Computed values

Compound & Space group & System & Functional & Remark & Result & observed \\
\hline
half-Heusler YPdSb & F-43m & - & PET-OMAD-S+D3(BJ) (machine-learned potential) & - & mean lattice thermal conductivity at 300 K 9.636 W/(m K); mean lattice thermal conductivity at 300 K with a single isotope of each element 9.816 W/(m K) & thermal conductivity = 2.4 W/(m K) (300 K, lattice part) \\
Nb8TeS3 & I4mm & - & rVV10 & - & density of states within about 0.4 eV of the Fermi level 0.662 states/eV per atom; shear modulus (Hill average) 39.04 GPa; Young's modulus (Hill average) 99.30 GPa; highest zone-centre vibration of the computed cell 299.4 cm⁻¹; energy of mixing from Nb2Te and Nb2S in the P4/nmm structure 1.050 meV/atom; Poisson's ratio (Hill average) 0.272 & - \\
Ta$_2$V$_5$ & I4/mmm & - & GGA-PBEsol & - & density of states within about 0.2 eV of the Fermi level 1.532 states/eV per atom & - \\
SrAl2S4 & I422 & +1.6% biaxial strain in the (110) plane, other dimensions held & GW (G0W0@r2SCAN) & - & calculated smallest direct gap 5.649 eV & - \\
BaGaH$_5$ & P2$_1$ & - & evGW0@r2SCAN & - & calculated band gap 5.34 eV & - \\
SrCuIn & C2/m & using the SrAgIn cell parameters & r2SCAN+SOC & - & density of states within about 0.2 eV of the Fermi level 0.514 states/eV per atom & - \\
ZnCd$_4$S$_3$Te$_2$ & P1 & - & PBEsol+D3(BJ) & doubtful: it includes the strain energy of another functional's geometry & formation energy -0.50 eV per atom & - \\
Pd$_5$AuIn$_2$ & I4/mmm & - & GGA-PBEsol & - & formation energy -0.45 eV per atom & - \\
In$_3$AlP$_2$Sb$_2$ & Cmm2 & - & GGA-PBEsol & - & formation energy -0.14 eV per atom & - \\
Ti2AlN & P63/mmc & +1% uniaxial strain along [1-100] & TPSS & - & density of states within about 0.2 eV of the Fermi level 0.467 states/eV per atom & - \\
InBi$_3$Sb$_4$O$_{12}$ & P1 & - & SevenNet-l3i5 (machine-learned potential) & doubtful: it relaxed to a cell whose proportions differ from the given one's by over 8% & bulk modulus 16 GPa & - \\
SrCuSeF & P4/nmm & - & PBE0 & - & calculated smallest direct gap 3.201 eV & SrCuSeF (P4/nmm): band gap = 2.8 eV (film, UV-vis-NIR optical transmission) \\
Ag2Ni3Sn2 & R-3m & - & HSE06 hybrid DFT & - & calculated band gap 0.00 eV & - \\
Zn2GeSiSb3As & P1 & - & GGA-PBEsol & doubtful: the gap is so narrow that the bands may be crossed or inverted & calculated band gap 0.04 eV & - \\
Ac2SeSTe & No. 156 & - & MACE-MPA-0+D3(BJ) (machine-learned potential) & - & volume 32.5 Å³ per atom & - \\
HgSe & Pnma & (100) biaxial strain, ε = -1.5% & rVV10 & - & energy relative to the unstrained cell 2.184 meV/atom; mean in-plane stress, positive in tension -0.779 GPa & - \\
NaAlSe$_2$ & C2/c & - & PET-OMat-S+D3(BJ) (machine-learned potential) & doubtful: it relaxed to a cell whose proportions differ from the given one's by over 8% & lowest optical phonon at the zone centre (negative if imaginary) 86.65 cm⁻¹ & - \\
tetragonal perovskite KNbO$_3$ & - & uniaxial strain ε = -3% along [001] & PET-MAD-S 1.6 (machine-learned potential) & - & volume 12.8 Å³ per atom & unstrained KNbO3 (P4mm): volume = 12.98 Å³/atom (diffraction) \\
Nb3CuAg & I4mm & - & r2SCAN meta-GGA & - & density 8.968 g/cm³; mean distance to the nearest neighbour 2.761 Å; mean distance from Cu to its 14 nearest neighbours 2.947 Å; mean distance from Ag to its 14 nearest neighbours 2.979 Å & - \\
Co$_5$Al$_2$In & I4/mmm & - & WC & doubtful: it includes the strain energy of another functional's geometry & formation energy -0.15 eV per atom & - \\
KAgPtF6 & P312 & - & DFT-LDA & doubtful: it relaxed to a cell whose proportions differ from the given one's by over 8% & electron effective mass 4.04 electron masses & - \\
thortveitite-type In$_2$Ge$_2$O$_7$ & - & - & HSE06 hybrid DFT & doubtful: the result may have an error that comes from the set-up or the analysis & lowest optical phonon at the zone centre (negative if imaginary) 44.53 cm⁻¹ & - \\
Zn3CdSSe2Te & P1 & +0.8% uniaxial strain along [001] & r2SCAN meta-GGA & without LO-TO splitting & highest zone-center phonon 286 cm⁻¹ & - \\
Zr$_2$AgCd & P4/mmm & using the Zr$_2$AgZn cell parameters & r2SCAN meta-GGA & - & mean distance to the nearest neighbour 2.935 Å; mean distance from the Cd site to its 12 nearest neighbours 3.031 Å & - \\
CaMg$_2$H$_6$ & P4/mmm & - & r2SCAN meta-GGA & - & hole mass (harmonic mean over directions) 0.614 m_e & - \\
SrZnC$_2$O$_6$ & R-3 & (10-10) in-plane biaxial strain of +1.5%, no out-of-plane cell relaxation & BLYP & - & energy relative to the unstrained cell 2.891 meV/atom; mean in-plane stress, positive in tension 2.450 GPa & - \\
LaZrCo$_2$ & P4/mmm & - & RPA@PBEsol & doubtful: it includes the strain energy of another functional's geometry & formation energy 0.00 eV per atom & - \\
C & R-3m & uniaxial strain ε = +3.6% along [0001] & rVV10 & - & energy relative to the unstrained cell 0.990 meV/atom; uniaxial stress, positive in tension 1.398 GPa & - \\
Rb2AuBr & Fm-3m & - & HSEsol & - & calculated band gap 3.66 eV & - \\
In$_3$BN$_4$ & P-43m & - & rev-vdW-DF2 & - & Poisson's ratio (Hill average) 0.296; longitudinal speed of sound in a polycrystal 6.251 km/s; transverse speed of sound in a polycrystal 3.367 km/s; elastic Debye temperature 477.5 K & - \\
Cu$_2$ZnIn$_2$S$_5$ & Cm & - & SevenNet-0 (machine-learned potential) & - & volume 21.4 Å³ per atom & - \\
In3GaP2Sb2 & C2 & +1% biaxial strain in the (100) plane & GGA-PBEsol & doubtful: the gap is so narrow that the bands may be crossed or inverted & calculated band gap 0.03 eV & - \\